Calculated properties

According to r²SCAN+D3(BJ), Hf3SSe5 in R3 (-1% biaxial strain in the (0001) plane) has a calculated bandgap energy of 0.76 eV. According to PBE, tetragonal Na2HgI4 in I-4, tetragonal (-2% (001) biaxial strain) has a harmonic average of the effective mass of holes over crystal directions of 1.006 m_0. According to PBEsol, orthorhombic ScAlTe2H2 in Pmm2, orthorhombic (pressurized to 8 GPa) has an a-axis lattice constant of 3.408 Å, a b of 3.863 Å, a c-axis length of 6.729 Å, a crystal density of 6.169 g/cc, an average nearest-neighbor distance ⟨d_NN⟩ of 2.218 Å and a smallest first-neighbour distance of hydrogen of 1.892 Å. According to PBEsol, NbAs in I41md (+2% biaxial strain in the (001) plane, other dimensions held) has a lowest zone-center optical phonon frequency (negative if imaginary) of 138.2 cm-1. At the rev-vdW-DF2 level, rhombohedral GeSb2SeTe3 in R3m, rhombohedral (-0.8% (0001) biaxial strain) shows a strain energy E_s of 0.841 meV per atom and an avg. in-plane stress (+ = tension) of -0.587 GPa. According to SCAN, chalcopyrite MgSiN2 in I-42d (+1% uniaxial strain along [001], other dimensions held) (remark: doubtful: the differences between the cells may be largely numerical noise or rounding) has a harmonic average of the effective mass of holes over crystal directions of 1.488 m_0. According to PBEsol, orthorhombic MgScLuGe2 in Cmmm, orthorhombic has a mean density of states in a window of roughly ±0.2 eV centred on E_F of 0.298 states/eV per atom. At the PBE+D4 level, orthorhombic In4Ga2As3Sb3 in Amm2, orthorhombic (pressurized to 1.5 GPa) shows a volume per atom of 23.6 Å³/atom. At the PBEsol level, cubic Cd2Ta2O7 in Fd-3m, cubic (+1.5% (110) biaxial strain) shows a strain energy E_s of 5.166 meV per atom and an avg. in-plane stress (+ = tension) of 4.522 GPa. At the PET-OMat-S (machine-learned potential) level, orthorhombic PdNiSi2 in Pmn2_1, orthorhombic ([001] axis strained uniaxially by +1%) shows a volume per atom of 13.7 Å³/atom. According to PET-OMAD-S (machine-learned potential), an atomically thin sheet of Mg4I5Br3 (under an in-plane biaxial strain of +4.5%) has a strain energy E_s of 20.27 meV per atom and a mean in-plane stress (σ_xx + σ_yy)/2 (negative in compression) of 1.407 N/m. According to PBEsol, rhombohedral CsSbF6 in R-3, rhombohedral has a volume per atom of 18.9 Å³/atom. Measurements on it find a volume of 18.62 Å³/atom (diffraction). According to LDA, zinc-blende GaSb in F-43m (remark: without LO-TO splitting) has a maximum zone-center phonon frequency (no LO-TO splitting) of 228 cm-1. Experiment gives it a highest zone-centre phonon of 226 cm⁻¹ (by Raman scattering, on a bulk sample). According to RPBE, SiGe in Cm has a volume per atom of 22.9 Å³/atom. At the SevenNet-0 (machine-learned potential) level, rhombohedral AuGaSeTe in R3m, rhombohedral (+1% (0001) biaxial strain) shows a strain energy E_s of 1.496 meV per atom and an avg. in-plane stress (+ = tension) of 0.825 GPa. At the PBEsol level, Zr3CN2 in P-3m1 (-1% biaxial strain in the (0001) plane) shows an a-axis lattice constant of 3.222 Å, a c-axis length of 8.001 Å, a crystal density of 7.242 g/cc, an average nearest-neighbor distance ⟨d_NN⟩ of 2.275 Å, a smallest first-neighbour distance of zirconium of 2.266 Å and a distance from Zr to its farthest first-shell neighbor of 2.317 Å. At the PBEsol level, LaYTi2O6 in P4/mmm (at 9 GPa) shows a mean density of states in a window of roughly ±0.2 eV centred on E_F of 0.370 states/eV per atom. At the PBE+D3(BJ) level, cubic AlN in F-43m, cubic shows a volume per atom of 10.5 Å³/atom. Experiment gives AlN (P63mc) a volume of 10.43 Å³/atom (diffraction). At the SevenNet-0+D3(BJ) (machine-learned potential) level, Sn3SSe5 in P3m1 (+2% biaxial strain in the (0001) plane, other dimensions held) shows a strain energy E_s of 7.134 meV per atom and an avg. in-plane stress (+ = tension) of 2.243 GPa. At the GW (G₀W₀@PBEsol) level, cubic BaZrO3 in Pm-3m, cubic shows a calculated bandgap energy of 4.69 eV. Experiment gives it a band gap of 5.3 eV (cubic perovskite). At the r2SCAN level, tetragonal RuCoSi4 in P4/mmm, tetragonal shows an elastic stiffness c33 of 253.8 GPa and an elastic stiffness c44 of 106.1 GPa. According to PBEsol, tetragonal Pb2HfNbO6 in P4/mmm, tetragonal has a volume per atom of 13.6 Å³/atom. At the PBEsol level, tetragonal SmCa in P4/mmm, tetragonal shows a calculated bandgap energy of 0.00 eV. According to PBEsol, cubic perovskite AgMgF3 (in the unit cell of NaMgF3) has an average nearest-neighbor distance ⟨d_NN⟩ of 2.117 Å and an average distance from the Ag site to its 12 nearest neighbors of 2.765 Å. At the r²SCAN+rVV10 level, trigonal CrTiHfN3 in P3m1, trigonal shows a mean density of states in a window of roughly ±0.4 eV centred on E_F of 0.271 states/eV per atom and a largest atomic spin magnetic moment of 2.438 μB. At the LDA level, monoclinic GeAs2S2Te2 in Cm, monoclinic (pressurized to 2 GPa) shows a volume per atom of 23.5 Å³/atom. According to LDA, CrMn2GaN in Pmm2 has a magnetization M of 0.35 Bohr magnetons per atom. At the PET-MAD-S 1.6 (machine-learned potential) level, rhombohedral ZnSiN2 in R3m, rhombohedral shows an elastic stiffness c44 of 81.86 GPa. At the PBE level, tetragonal Ba2BiNbO6 in P4/mmm, tetragonal shows a volume per atom of 16.2 Å³/atom. At the PBE+U level, monoclinic CoCr2VO6 in C2, monoclinic shows an a-axis lattice constant of 9.758 Å, a b of 5.056 Å, a c-axis length of 8.874 Å and a β (conventional cell) of 108.5 deg. At the rev-vdW-DF2 level, orthorhombic Mg2Cd3S4Se in Imm2, orthorhombic (remark: doubtful: it includes the strain energy of another functional's geometry) shows a heat of formation of -0.94 eV atom⁻¹. According to PBE, In3Ga3WO12 in R3 has an a-axis lattice constant of 9.471 Å, a c-axis length of 8.666 Å, a crystal density of 6.878 g/cc, an average nearest-neighbor distance ⟨d_NN⟩ of 1.970 Å, a smallest first-neighbour distance of indium of 2.119 Å and a distance from In to its farthest first-shell neighbor of 2.587 Å.